CuBiBr4 [R-3m]
functional: MS2
atomic volume: 28.3 Å^3/atom

yttrium platinum antimonide [F-43m]
functional: r2SCAN
atomic volume: 23.8 Å^3/atom
measured: volume 23.05 Å³/atom (diffraction)

In3B2P3Sb2 [R3m], at 4 GPa
functional: revPBE
atomic volume: 22.0 Å^3/atom

InTaSe4 [P-6m2]
functional: optB88-vdW
atomic volume: 24.3 Å^3/atom

EuFe6Sn4Ge2 [P6/mmm]
functional: PBE+U
atomic volume: 16.6 Å^3/atom

NaLiY2Se4 [Cm]
functional: PBEsol
atomic volume: 23.4 Å^3/atom

ordered Hf0.5Zr0.5O2 [C2/m]
functional: SevenNet-0+D3(BJ) (machine-learned potential)
atomic volume: 14.9 Å^3/atom

Sc2InGaO6 [R3]
functional: r2SCAN+D3(BJ)
atomic volume: 11.3 Å^3/atom

potassium hexafluoroantimonate [P42/mcm], 10 GPa
functional: PET-OMat-S (machine-learned potential)
atomic volume: 13.9 Å^3/atom

4H-gallium selenide
functional: PET-OMat-S+D3(BJ) (machine-learned potential)
atomic volume: 24.5 Å^3/atom
measured: volume 24.41 Å³/atom (diffraction)

Sn [P6/mmm]
functional: PET-MAD-S 1.6 (machine-learned potential)
atomic volume: 27.4 Å^3/atom
measured: Sn (I41/amd): volume 27.05 Å³/atom (diffraction)

MgZn3S2Se2 [P3m1], -0.75% uniaxial strain along [0001]
functional: PBE
atomic volume: 22.5 Å^3/atom

Y3ScCu4 [Im-3m], +3% (001) biaxial strain
functional: PET-MAD-S 1.6 (machine-learned potential)
atomic volume: 20.6 Å^3/atom

titanium orthosilicate [R-3m]
functional: PBE
atomic volume: 20.9 Å^3/atom

Au4AlGa3O8 [P-3m1]
functional: MACE-MPA-0 (machine-learned potential)
atomic volume: 12.3 Å^3/atom

GaAl2PAs2 [P3m1], +0.75% [0001] uniaxial strain
functional: PBE
atomic volume: 22.8 Å^3/atom